Formula & Space group & System & Theory & Remark & Result & experiment \\
\hline
ordered Co2Sb0.75As0.25 & No. 99 & NSP calculation & optB86b-vdW & doubtful & density of states within about 0.4 eV of the Fermi level 1.482 states/eV per atom & - \\
AgH2N & No. 82 & - & PBEsol+SOC & - & energy of formation 0.14 eV per atom & - \\
InGaAsSb & Pmm2 & at 3 GPa & PET-OMat-S (machine-learned potential) & - & volume 28.2 Å³ per atom & - \\
ordered SnS0.75Se1.25 & No. 8 & +1% biaxial strain parallel to (100) & PBE+D3(BJ) & - & longest distance from Sn to its first shell of neighbours 2.735 Å; strain normal to the (100) plane -1.103 % & - \\
NiAg2Hg & No. 12 & -0.8% biaxial strain parallel to (100) & GGA-PBE & - & density of states within about 0.2 eV of the Fermi level 0.445 states/eV per atom; mean Fermi velocity 6.647 10⁵ m/s; energy relative to the unstrained cell 0.961 meV/atom; mean in-plane stress, positive in tension -1.157 GPa & - \\
rhombohedral BTO & - & - & WC & - & volume 12.8 Å³ per atom & volume 12.84 Å³/atom (diffraction) \\
Sc2MgTl & No. 225 & in the unit cell of Li2MgTl & PET-OMat-S (machine-learned potential) & - & lowest optical phonon at the zone centre (negative if imaginary) 167.7 cm⁻¹ & - \\
ordered Ga0.875Al0.125As & No. 8 & +1% biaxial strain parallel to (100) & PET-OMAD-S (machine-learned potential) & - & volume 23.1 Å³ per atom & - \\
Hf3CN2 & No. 69 & - & r2SCAN meta-GGA & - & volume 11.9 Å³ per atom & - \\
lanthanum vanadite (LaVO3) & No. 167 & - & GGA-PBEsol & - & net moment 0.40 μB per atom & - \\
Pb2HfSnO6 & Pmm2 & +0.8% uniaxial strain along [100] & GGA-PBEsol & - & lattice constant a 4.130 Å; lattice constant b 8.136 Å; lattice constant c 4.144 Å; density 9.632 g/cm³; mean distance to the nearest neighbour 2.132 Å; shortest distance from Sn to its first shell of neighbours 2.015 Å & - \\
2H-tungsten disulfide & - & - & rev-vdW-DF2 & without LO-TO splitting & top optical phonon 430 cm⁻¹ & highest zone-centre phonon 438.3 cm⁻¹ (powder, 300 K, infrared reflectance) \\
rock-salt lanthanum monotelluride & - & - & MS2 & - & volume 33.2 Å³ per atom & volume 32.91 Å³/atom (diffraction) \\
ordered SrZr0.5Ti0.5O3 & No. 87 & - & WC & - & calculated band gap 2.68 eV & - \\
Al3As2Sb & No. 119 & - & SevenNet-0 (machine-learned potential) & - & shear modulus (Hill average) 24.83 GPa; Young's modulus (Hill average) 65.49 GPa; elastic constant C11 97.34 GPa; elastic constant C12 33.07 GPa; elastic constant C13 48.53 GPa; elastic constant C33 86.73 GPa & - \\
Ga3N2P & No. 156 & -1.2% biaxial strain parallel to (0001) & r2SCAN meta-GGA & - & lattice constant a 3.359 Å; lattice constant c 16.97 Å; density 5.371 g/cm³; mean distance to the nearest neighbour 2.024 Å; shortest distance from N to its first shell of neighbours 1.944 Å; longest distance from N to its first shell of neighbours 2.029 Å & - \\
ordered FeSe0.75Te0.25 & No. 25 & -1% biaxial strain parallel to (001) & GGA-PBEsol & - & longest distance from Fe to its first shell of neighbours 2.592 Å; strain normal to the (001) plane 0.817 % & - \\
PbSi6C7 & No. 160 & - & r²SCAN+rVV10 & - & mean electron mass 0.38 electron masses & - \\
Ba6MnCo3O12 & No. 5 & - & r2SCAN meta-GGA & - & net moment 0.27 μB per atom & - \\
Au4InSb & No. 216 & external pressure of 2 GPa & GGA-PBEsol & - & volume 19.8 Å³ per atom & - \\
ZnV2O6 & C2 & +2.25% biaxial strain in the (001) plane & GGA-PBEsol & - & lattice constant b 3.687 Å; lattice constant c 6.651 Å; mean distance to the nearest neighbour 1.740 Å; shortest distance from Zn to its first shell of neighbours 1.917 Å & - \\
Sn2Ga2S5 & No. 164 & - & rev-vdW-DF2 & - & density 4.692 g/cm³; mean distance to the nearest neighbour 2.617 Å; lattice constant a 3.731 Å; lattice constant c 15.77 Å; mean distance from the Sn site to its 6 nearest neighbours 2.823 Å & Sn2Ga2S5 (orthorhombic, Pna21): density 4.23 g/cm³ (X-ray density) \\
Au2GeS3 & No. 9 & - & GGA-PBEsol & doubtful & mean distance to the nearest neighbour 2.281 Å; mean distance from the Au site to its 4 nearest neighbours 2.549 Å & - \\
Fe3Co2Ni & Cmmm & +1.5% biaxial strain in the (010) plane & GGA-PBE & - & lattice constant a 3.966 Å; lattice constant b 11.57 Å; lattice constant c 3.050 Å; density 8.164 g/cm³; mean distance to the nearest neighbour 2.454 Å; shortest distance from Co to its first shell of neighbours 2.440 Å & - \\